C5 Pb1 Si5 Sn1 [P3m1, no. 156], at 4 GPa / LDA (remark: doubtful) / mean density of states in a window of roughly ±0.4 eV centred on EF: 0.122 states/eV per atom
N2 Nb1 Ta1 [C2, no. 5], +0.5% biaxial strain in the (010) plane / PET-MAD-S 1.6 (machine-learned potential) / atomic volume: 11.5 Å³/atom
VMoSe4 [P-6m2] / r2SCAN+rVV10 (remark: doubtful: it includes the strain energy of another functional's geometry) / formation energy from the elements: -0.79 eV/atom
Mg2Mn3AlSe8 [R-3m], +1% biaxial strain in the (11-20) plane / GGA-PBEsol / εzz (z normal to the (11-20) plane): -0.977 %
Hf1 N2 V1 [P4/mmm, no. 123] / GGA-PBE / net magnetic moment μ: 0.39 μB per atom
Nb [Im-3m] / r²SCAN / mean density of states in a window of roughly ±0.2 eV centred on EF: 1.447 states/eV per atom / mean Fermi speed: 5.846 10⁵ m/s
TiTa2Nb2N5 [R3m], at 8 GPa / GGA-PBE / mean density of states in a window of roughly ±0.2 eV centred on EF: 0.444 states/eV per atom
Co1 Fe2 Mn2 [Cm, no. 8], +2.4% biaxial strain in the (001) plane / GGA-PBEsol (remark: doubtful) / lattice constant a: 8.261 Å / unit cell dimension b: 2.473 Å / unit-cell parameter c: 5.969 Å / theoretical density: 8.889 g/cm^3 / mean nearest-neighbour distance: 2.423 Å / smallest first-neighbour distance of iron: 2.417 Å
ZrTi3Si4 [Pmm2] / PET-OMat-S (machine-learned potential) / lowest optical phonon frequency at Γ (imaginary shown as negative): 60.88 cm-1
fluorite-type PtAl2 [Fm-3m] / GGA-PBE / mean density of states in a window of roughly ±0.2 eV centred on EF: 0.400 states/eV per atom / mean Fermi speed: 9.839 10⁵ m/s / G_VRH: 39.44 GPa / Young's modulus (Voigt–Reuss–Hill average): 107.4 GPa / single-crystal elastic constant C11: 173.1 GPa / single-crystal elastic constant C12: 108.1 GPa
AuBiSe2 [P3m1] / PET-OMat-S (machine-learned potential) / atomic volume: 31.9 Å³/atom
As2 Cd2 Sr1 [P-3m1, no. 164], +3% uniaxial strain along [1-100], other dimensions held / GGA-PBE (remark: doubtful: the gap is so narrow that the bands may be crossed or inverted) / calculated E_gap: 0.11 eV
InGaAl2Se6 [Cm], -1.2% biaxial strain in the (001) plane / LDA / strain-induced change in total energy: 2.055 meV per atom / mean in-plane stress (negative in compression): -0.962 GPa
titanium orthosilicate (TiSiO4) [Cmmm, no. 65], +1% biaxial strain in the (010) plane / LDA / calculated min. direct gap: 0.908 eV
wurtzite GaN [P63mc], +1% uniaxial strain along [0001] / GGA-PBE / strain-induced change in total energy: 1.219 meV per atom / uniaxial tensile stress (negative in compression): 3.232 GPa
Cr4 Se1 Te3 [P4mm, no. 99] / PBE+D3(BJ) / net magnetic moment μ: 0.17 μB per atom
Ca1 Mo1 O6 Sr2 [Fm-3m, no. 225], at 4 GPa / GGA-PBEsol / calculated min. direct gap: 2.177 eV; vs experiment: Ca1 Mo1 O6 Sr2 (P21/c) at ambient pressure: optical gap 2.7 eV (at room temperature, from the onset of optical absorption)
C2 Co3 Mg2 Pt3 [P-4m2, no. 115] / GGA-PBEsol / atomic volume: 12.5 Å³/atom
rubidium hexafluoroarsenate (RbAsF6) [R-3, no. 148] / GGA-PBE / CBM effective mass: 1.09 mₑ
Ge11 Si1 [Cm, no. 8] / PET-OMAD-S (machine-learned potential) / Debye temperature from elastic constants: 330.5 K
2H-silicon, -0.5% uniaxial strain along [1-100] / modified Tersoff (force field) / atomic volume: 20.0 Å³/atom; vs experiment: unstrained Si (Fd-3m): volume 20.02 Å³/atom (298 K, diffraction)
As1 Sb1 Se1 Te2 [R3m, no. 160] / PBE+D3(BJ) / theoretical density: 6.411 g/cm^3 / mean nearest-neighbour distance: 2.886 Å / lattice constant a: 4.069 Å / unit-cell parameter c: 28.77 Å / ⟨d⟩ from the As site to its 6 NNs: 2.840 Å
Hf2 Ni1 Pt1 Sn2 [R3m, no. 160] / GGA-PBEsol (remark: doubtful) / unit-cell parameter c: 21.40 Å
O3 Sb1 Tl1 [R-3, no. 148], on the lattice of KSbO3 / LDA / CBM effective mass: 1.80 mₑ